DFT results

1. L21 AlCo2Nb, copper on the cobalt site (Cu_Co), 6.25% Cu: DFT-r2SCAN lattice constant a 5.951 Å, mean distance from the doped site to its 8 nearest neighbours 2.604 Å, change in volume per atom 0.782 %
2. rhombohedral As2HfMg [R3m], bismuth on the arsenic site (Bi_As) (site 1 of 2), 1 in 32: DFT-r2SCAN lattice constant a 3.852 Å, lattice constant c 19.72 Å, mean distance from the doped site to its 6 nearest neighbours 2.926 Å, change in volume per atom 1.047 %
3. monoclinic Cd7HgS7Se [Cm]: DFT-r2SCAN lattice constant a 13.63 Å, lattice constant b 8.377 Å, lattice constant c 9.954 Å
4. Mo2SnS6 [P3m1], Te substituting for S (site 5 of 6), 1 in 24: r²SCAN+D3(BJ) lattice constant a 3.323 Å, lattice constant c 18.57 Å, mean distance from the doped site to its 3 nearest neighbours 2.715 Å, change in volume per atom 1.954 %
5. tetragonal Co2Si2Y [I4/mmm]: DFT-r2SCAN lattice constant a 3.852 Å, lattice constant c 9.728 Å, density 6.050 g/cm³, mean distance to the nearest neighbour 2.404 Å, shortest distance between two atoms 2.254 Å [experiment: a = 3.888, c = 9.734 Å (powder, X-ray diffraction)]
6. tetragonal Al2Co2HfIr2Mn [P-4m2]: DFT-r2SCAN lattice constant a 4.237 Å, lattice constant c 6.126 Å
7. Cs2SeF4Cl2 [I4/m]: DFT-PBEsol lattice constant a 7.239 Å, lattice constant c 9.765 Å, density 3.191 g/cm³, mean distance to the nearest neighbour 2.280 Å, shortest distance between two atoms 1.930 Å
8. orthorhombic In6La5Sr [Immm]: DFT-r2SCAN lattice constant a 5.602 Å, lattice constant b 7.946 Å, lattice constant c 16.89 Å